Benchmark for TaN (P63/mmc)

Volume
- calculated, LDA: 10.36 Å³/atom
- calculated, LAK: 10.91 Å³/atom
- calculated, BEEF-vdW: 10.8 Å³/atom
- calculated, r²SCAN+rVV10: 10.75 Å³/atom
- calculated, HSE06: 10.49 Å³/atom
- calculated, CHGNet 0.3.0 (machine-learned potential): 10.73 Å³/atom
- calculated, r²SCAN+D3(BJ)+SOC: 10.49 Å³/atom
- calculated, PBEsol: 10.56 Å³/atom
- calculated, r²SCAN: 10.65 Å³/atom
- calculated, RPBE: 11.08 Å³/atom
- calculated, SevenNet-0 (machine-learned potential): 10.93 Å³/atom
- calculated, vdW-DF: 11.09 Å³/atom
- calculated, HSE12s: 10.43 Å³/atom
- calculated, MACE-MPA-0 (machine-learned potential): 10.86 Å³/atom
- measured: 9.89 Å³/atom (diffraction)

Lattice constant c
- calculated, LDA: 5.821 Å
- calculated, PBEsol: 5.86 Å
- calculated, r²SCAN: 5.645 Å
- calculated, PBE: 5.641 Å
- measured: 4.918 Å (diffraction)

Lattice constant a
- calculated, LDA: 2.872 Å
- calculated, PBEsol: 2.892 Å
- calculated, PBE: 2.92 Å
- calculated, r²SCAN: 2.948 Å
- measured: 3.048 Å (diffraction)